First-principles data

CuTi3S6 in R3m, no. 160 was studied in DFT (r2SCAN), where its cell volume per atom equals 18.6 A^3/atom. Ag2MgP2S6 in C2/c, no. 15 was studied in r2SCAN+rVV10, where its cell volume per atom equals 20.8 A^3/atom. NaCa2MgCo3Si3 in P4/nmm, no. 129 was studied in r2SCAN+rVV10, where its cell volume per atom equals 18.7 A^3/atom. Within r2SCAN+rVV10, BiSc2SbO8 in Imm2, no. 44 is found to have a cell volume per atom of 12.3 A^3/atom. Cu2MgZrO4 in P2/m was studied in DFT (r2SCAN), where its cell volume per atom equals 12.6 A^3/atom. Within DFT (r2SCAN), W3TeS5 in Pnma is found to have a cell volume per atom of 20.8 A^3/atom. Experiment gives NaGaO2 (Pna21) a volume of 13.12 Å³/atom (diffraction). NaGaO2 in R-3m was studied in r2SCAN+rVV10, where its cell volume per atom equals 10.1 A^3/atom. Sr4MnTiO8 in Cmmm, no. 65 was studied in r2SCAN+U, where its cell volume per atom equals 13.2 A^3/atom. Within DFT (r2SCAN), Ce8BiTh3O24 in P3m1, no. 156 is found to have a cell volume per atom of 13.8 A^3/atom. Nd2Te3O12 in P-3m1 was studied in DFT (r2SCAN), where its cell volume per atom equals 16.6 A^3/atom. Na2Ba5Pt4Zn4C12 in P-3m1 (no spin) was studied in r2SCAN+rVV10, where its cell volume per atom equals 18.9 A^3/atom. Measurements on KAsF6 (R-3) find a volume of 14.17 Å³/atom (291 K, diffraction). Within DFT (r2SCAN), KAsF6 in R-3, no. 148 is found to have a cell volume per atom of 13.8 A^3/atom. W2CoSn in P4/nmm, no. 129 was studied in DFT (r2SCAN), where its cell volume per atom equals 17.4 A^3/atom. Measurements on PtZn (P4/mmm) find a volume of 14.40 Å³/atom (diffraction). Within DFT (r2SCAN), PtZn in I4_1/amd, no. 141 is found to have a cell volume per atom of 14.4 A^3/atom. Mn5Fe in Cmmm, no. 65 was studied in DFT (r2SCAN), where its cell volume per atom equals 13.6 A^3/atom. Ca3Mg2WSi2O12 in I4_1/acd, no. 142 was studied in DFT (r2SCAN), where its cell volume per atom equals 11.6 A^3/atom. LaTiNbO6 in P2_12_12_1, no. 19 was studied in DFT (r2SCAN), where its cell volume per atom equals 12.6 A^3/atom. When LaInO3 (Pnma) is measured, the volume is 13.97 Å³/atom (295 K, diffraction). orthorhombic LaInO3 in Pnma, no. 62 was studied in hybrid DFT (HSE06), where its cell volume per atom equals 14.0 A^3/atom. As measured, SnS (Pnma) has a volume of 24.31 Å³/atom (diffraction). SnS in Pnma, no. 62 was studied in HSE06+D3, where its cell volume per atom equals 23.1 A^3/atom. Within r2SCAN+rVV10, Cs2AgVSe4 in Fddd, no. 70 is found to have a cell volume per atom of 32.7 A^3/atom. Within r2SCAN+rVV10, In2SeS2 in R-3m, no. 166 is found to have a cell volume per atom of 23.3 A^3/atom. Mg15PtTi16O48 in P1, no. 1 was studied in DFT (r2SCAN), where its cell volume per atom equals 10.3 A^3/atom. Hf2SnN MAX phase in P63/mmc was studied in DFT (r2SCAN), where its cell volume per atom equals 16.6 A^3/atom. Within DFT (r2SCAN), TlCu4S3 in P4/mmm, no. 123 is found to have a cell volume per atom of 17.5 A^3/atom. Within DFT (r2SCAN), Ba2GaNbO6 in Fm-3m, no. 225 is found to have a cell volume per atom of 13.1 A^3/atom. NaRh2B2 in Fddd, no. 70 was studied in DFT (r2SCAN), where its cell volume per atom equals 14.0 A^3/atom. Within hybrid DFT (HSE06), Mg2ZnO3 in P-3m1, no. 164 is found to have a cell volume per atom of 9.4 A^3/atom. TaSeS in R3m, no. 160 was studied in r2SCAN+rVV10, where its cell volume per atom equals 20.9 A^3/atom. Ti23Te10 in C2/m, no. 12 was studied in DFT (PBEsol), where its cell volume per atom equals 19.1 A^3/atom. BaSc3Ru2Ge in P4/nmm, no. 129 was studied in DFT (r2SCAN), where its cell volume per atom equals 21.8 A^3/atom. In the lab, BaAu2O4 (I41/a) shows a volume of 15.14 Å³/atom (diffraction). Within hybrid DFT (HSE06), BaAu2O4 in Cmmm, no. 65 is found to have a cell volume per atom of 17.8 A^3/atom. MoO(AsO4) in P4/n, no. 85 was studied in r2SCAN+U, where its cell volume per atom equals 12.3 A^3/atom.